[Hartree-Fock] ordered In₀.₅Al₀.₂₅Ga₀.₂₅As₀.₅Sb₀.₅ (Pm, #6), (001) plane strained biaxially by -1.5% (remark: doubtful): calculated minimum direct energy gap = 5.820 eV
[GGA-PBEsol] SrAl2 (I41/amd), on the lattice of SrZn2: density of states within about 0.2 eV of the Fermi energy = 0.715 states/eV per atom, free-carrier plasma energy averaged over all directions = 4.216 eV, bare in-plane plasma frequency ωp,ab = 4.280 eV, c-axis Drude plasma frequency = 4.085 eV, orientation-averaged ρλ product = 13.36 10⁻¹⁶ Ω m², (ρλ)_ab = 12.36 10⁻¹⁶ Ω m²
[HSE] ordered CdS₀.₆Se₀.₂Te₀.₂ (R3m, #160): calculated minimum direct energy gap = 0.691 eV, reciprocal of the direction-averaged inverse hole effective mass = 0.326 m₀
[MACE-MPA-0 (machine-learned potential)] Zr₃C (Immm, #71): minimum optical phonon frequency ω_min at the Γ point (imaginary modes negative) = 109.4 1/cm
[PBEsol+SOC] HfPd₂Mn (I4/mmm, #139): density of states within about 0.2 eV of the Fermi energy = 0.780 states/eV per atom, largest on-site spin moment = 3.466 Bohr magnetons, highest atom-resolved orbital moment mL in absolute value = 0.023 Bohr magnetons
[mBEEF] Zr₄V₂C₃ (P31m, #157): E_f = -0.49 eV atom⁻¹
[HSE] MgZnGeO₄ (Cmc2₁, #36) (remark: doubtful: it includes the strain energy of another functional's geometry): mixing energy relative to Mg₂GeO₄ and Zn₂GeO₄ in the Cmc21 structure = -0.854 meV atom⁻¹
[HSE] Ag₂Pb₂S₃ (C2/m, #12): calculated minimum direct energy gap = 1.693 eV
[rVV10] TeSe2 (C2/m), -1% uniaxial strain along [001] (remark: doubtful: the gap is so narrow that the bands may be crossed or inverted): calculated minimum direct energy gap = 0.437 eV
[AM05] Zr2FeRh (P4/mmm): E_f = -0.50 eV atom⁻¹
[AM05] CaRhNiGa₂ (I4̄m2, #119): density of states within about 0.2 eV of the Fermi energy = 0.428 states/eV per atom
[RPA@r2SCAN] AgCl₃ (R3̄m, #166): E_f = -0.22 eV atom⁻¹
[BLYP] Ti₆Fe₄ZnIn (I4/mmm, #139): density of states within about 0.4 eV of the Fermi energy = 0.755 states/eV per atom
[SCAN+rVV10] Rb₂PtP₂ (Cmcm, #63): cell volume per atom = 28.1 Å^3/atom
[GGA-PBEsol] ordered BaCaSi₀.₅Ge₀.₅Te₄ (Pm, #6): E_f = -0.95 eV atom⁻¹
[GGA-PBEsol] LiZrRhSi (F4̄3m, #216): cell volume per atom = 14.3 Å^3/atom
[HSE] Ti₃MoC₂As₂ (P3m1, #156): calculated Eg = 0.00 eV
[HSE] Ti₃WPd₂ (Cmmm, #65), external pressure of 4.5 GPa: cell volume per atom = 15.2 Å^3/atom
[GGA-PBEsol] CsCl-type PdAl: density of states within about 0.2 eV of the Fermi energy = 0.316 states/eV per atom, average Fermi velocity = 10.46 10⁵ m/s, isotropic shear modulus μ (Hill approximation) = 55.51 GPa, aggregate Young's modulus Y (VRH) = 150.3 GPa, elastic stiffness constant C11 = 207.4 GPa, elastic stiffness constant C12 = 153.7 GPa
[LDA] TiCo4Au (F-43m): density of states within about 0.4 eV of the Fermi energy = 1.354 states/eV per atom, spin polarisation of the electronic states near the Fermi level = -58.50 %, largest on-site spin moment = 1.253 Bohr magnetons
[r²SCAN] Co₂AlSi (Fm3̄m, #225), +1.6% (110) biaxial strain, out-of-plane dimension fixed: magnetic moment = 0.32 μB/atom
[HSE] MgAg₂SnSe₄ (I4̄2m, #121), (100) plane strained biaxially by -0.5% (remark: without LO-TO splitting): ω_max(Γ) = 278 1/cm
[r²SCAN] NiPtCu2 (C2/m): density of states within about 0.4 eV of the Fermi energy = 0.726 states/eV per atom, spin polarisation of the electronic states near the Fermi level = -42.26 %, maximum phonon frequency at Γ (simulation cell) = 275.7 1/cm, largest on-site spin moment = 0.488 Bohr magnetons
[MGGAC] VSe2 (R3m), at 3 GPa: magnetic moment = 0.33 μB/atom
[HSE] KLaZr₂O₆ (P4/mmm, #123): calculated minimum direct energy gap = 4.832 eV
[GGA-PBEsol] VMn₂Ga (I4/mmm, #139) (remark: doubtful): density of states within about 0.4 eV of the Fermi energy = 0.699 states/eV per atom, spin polarisation of the electronic states near the Fermi level = -71.98 %, largest on-site spin moment = 1.315 Bohr magnetons [experimental value: VMn2Ga (Fm-3m): ordered moment -1.28 μB (for Mn, 295 K, neutron diffraction at room temperature)]
[vdW-DF3-opt1] Cs₂PdClBr₃ (Amm2, #38): E_f = -1.49 eV atom⁻¹
[SCAN0] CsRbHOBr (Cm, #8) (remark: doubtful: the cells may differ in a second way, such as a distortion that only some of them made, so their differences needn't come from the stated change): calculated minimum direct energy gap = 5.723 eV
[r²SCAN] TaVPt₆ (Cmmm, #65), (001) plane strained biaxially by +1.6%: minimum optical phonon frequency ω_min at the Γ point (imaginary modes negative) = 50.92 1/cm
[GGA-PBEsol] YInSSe (R3m, #160): cell volume per atom = 26.1 Å^3/atom
[rev-vdW-DF2] ordered ZnGe₀.₅Si₀.₅Sb₀.₅P₁.₅ (P1, #1) (remark: doubtful: it includes the strain energy of another functional's geometry): E_f = -0.15 eV atom⁻¹
[WC] hexagonal Co₃N, +1.5% [0001] uniaxial strain: density of states within about 0.2 eV of the Fermi energy = 1.236 states/eV per atom, spin polarisation of the electronic states near the Fermi level = -47.19 %, largest on-site spin moment = 0.909 Bohr magnetons